Calculated properties

TiSiC$_{2}$ (R3m) by r2SCAN+rVV10 => density of electronic states g(E) within roughly 0.2 eV on either side of the Fermi level 0.364 states/eV per atom
MgZrHg (P4/nmm), on the lattice of MgZrZn by DFT (r2SCAN) => density of electronic states g(E) within roughly 0.2 eV on either side of the Fermi level 0.480 states/eV per atom
ZnRhTe (F-43m) by DFT (PBEsol) => density of electronic states g(E) within roughly 0.2 eV on either side of the Fermi level 0.469 states/eV per atom, Fermi-surface average of v$_{F}$ 6.350 10⁵ m/s, Hill shear modulus 21.62 GPa, Hill-averaged Young's modulus 61.23 GPa, second-order elastic constant C$_{11}$ 147.1 GPa, second-order elastic constant C$_{12}$ 108.4 GPa
CsBe$_{4}$Sb$_{3}$ (P4/mmm) by mBEEF => density of electronic states g(E) within roughly 0.2 eV on either side of the Fermi level 0.045 states/eV per atom
Sr$_{2}$Zn$_{3}$Al$_{5}$ (P-4m2) by DFT (PBEsol) (remark: doubtful) => density of electronic states g(E) within roughly 0.2 eV on either side of the Fermi level 0.345 states/eV per atom
BaLaNiRuO$_{6}$ (I-4) by DFT (PBEsol) (remark: doubtful: a missing or small moment may come from starting with too little spin, or none) => density of electronic states g(E) within roughly 0.2 eV on either side of the Fermi level 0.924 states/eV per atom, spin polarization P close to the Fermi level 2.01 %, largest on-site spin moment 1.203 μ_B
Co$_{3}$Si$_{2}$ (R-3m), on the lattice of Co3Ge2 by DFT (PBEsol) => density of electronic states g(E) within roughly 0.2 eV on either side of the Fermi level 1.057 states/eV per atom, spin polarization P close to the Fermi level -43.19 %, largest on-site spin moment 0.311 μ_B
Fe$_{2}$AlB$_{2}$ MAB phase, +2.4% uniaxial strain along [100] by SCAN => density of electronic states g(E) within roughly 0.2 eV on either side of the Fermi level 0.167 states/eV per atom, spin polarization P close to the Fermi level 43.69 %, largest on-site spin moment 1.596 μ_B; vs experiment: unstrained Fe2AlB2 (Cmmm): ordered moment = 1.19 μB (powder, for Fe, 2 K, saturation magnetization per Fe atom)
Ru$_{2}$Pd$_{3}$Pt$_{3}$ (C222) by MGGAC => density of electronic states g(E) within roughly 0.2 eV on either side of the Fermi level 1.244 states/eV per atom
Mg4Bi2N (I4/mmm) by hybrid DFT (HSE06) => density of electronic states g(E) within roughly 0.2 eV on either side of the Fermi level 0.256 states/eV per atom
Y$_{4}$Ni$_{4}$Ga (C2/m) by r2SCAN+rVV10 => density of electronic states g(E) within roughly 0.2 eV on either side of the Fermi level 0.747 states/eV per atom
Hf$_{4}$C$_{2}$AsSe (P-6m2), -0.75% biaxial strain in the (0001) plane by WC => density of electronic states g(E) within roughly 0.2 eV on either side of the Fermi level 0.311 states/eV per atom
Ta$_{2}$NiPt (Pmm2), at 2 GPa by HSE03+SOC => density of electronic states g(E) within roughly 0.2 eV on either side of the Fermi level 0.767 states/eV per atom, Fermi-surface average of v$_{F}$ 3.599 10⁵ m/s
IrNi3Cu4 (I4/mmm), at 15 GPa by DFT (r2SCAN) => density of electronic states g(E) within roughly 0.2 eV on either side of the Fermi level 1.015 states/eV per atom, spin polarization P close to the Fermi level -63.68 %, largest on-site spin moment 0.566 μ_B
IrCu$_{6}$ (R-3m), +1% uniaxial strain along [0001], other dimensions held by DFT (r2SCAN) => density of electronic states g(E) within roughly 0.2 eV on either side of the Fermi level 0.379 states/eV per atom, E(ε) − E(0) 1.050 meV/atom, uniaxial stress (tension positive) 3.188 GPa
ordered Ag$_{2}$In$_{0.5}$Ga$_{2.5}$ (Cm), on the lattice of Pd4InGa5 by DFT (PBEsol) => density of electronic states g(E) within roughly 0.2 eV on either side of the Fermi level 0.310 states/eV per atom
face-centered cubic Ru, +1% biaxial strain in the (111) plane, other dimensions held by DFT (PBEsol) => density of electronic states g(E) within roughly 0.2 eV on either side of the Fermi level 1.082 states/eV per atom, Fermi-surface average of v$_{F}$ 6.755 10⁵ m/s, E(ε) − E(0) 6.389 meV/atom, average in-plane stress (tensile positive) 7.976 GPa
MgLa2Cu3Al4 (P-4m2) by DFT (r2SCAN) => density of electronic states g(E) within roughly 0.2 eV on either side of the Fermi level 0.627 states/eV per atom
Pb$_{7}$Bi$_{2}$ (P-31m), -0.8% biaxial strain in the (0001) plane by r2SCAN+SOC (remark: doubtful: the k-mesh, or the interpolation on it, may be too coarse) => density of electronic states g(E) within roughly 0.2 eV on either side of the Fermi level 0.644 states/eV per atom, E(ε) − E(0) 0.770 meV/atom, average in-plane stress (tensile positive) -0.496 GPa
Na$_{2}$AgCl (Cmcm) by DFT (LDA) (remark: doubtful: it relaxed to a cell whose proportions differ from the given one's by over 8%) => density of electronic states g(E) within roughly 0.2 eV on either side of the Fermi level 0.169 states/eV per atom
CaMgCo$_{4}$ (F-43m), +0.75% uniaxial strain along [001] by N12 => density of electronic states g(E) within roughly 0.2 eV on either side of the Fermi level 1.379 states/eV per atom, spin polarization P close to the Fermi level -67.87 %, largest on-site spin moment 1.372 μ_B
TlPdF$_{3}$ (Pm-3m) by DFT (PBEsol) => density of electronic states g(E) within roughly 0.2 eV on either side of the Fermi level 0.287 states/eV per atom, Hill shear modulus 18.88 GPa, Hill-averaged Young's modulus 52.69 GPa, second-order elastic constant C$_{11}$ 130.4 GPa, second-order elastic constant C$_{12}$ 61.03 GPa, second-order elastic constant C$_{44}$ 12.25 GPa
ordered Sc$_{2}$P$_{0.5}$As$_{0.5}$Bi (P2/m), -2% biaxial strain in the (010) plane by OFR2 => density of electronic states g(E) within roughly 0.2 eV on either side of the Fermi level 0.228 states/eV per atom, E(ε) − E(0) 8.888 meV/atom, average in-plane stress (tensile positive) -3.277 GPa
Pd$_{2}$Au$_{3}$AgIn$_{3}$ (P-62m), at 2.5 GPa by DFT (PBEsol) (remark: doubtful) => density of electronic states g(E) within roughly 0.2 eV on either side of the Fermi level 0.317 states/eV per atom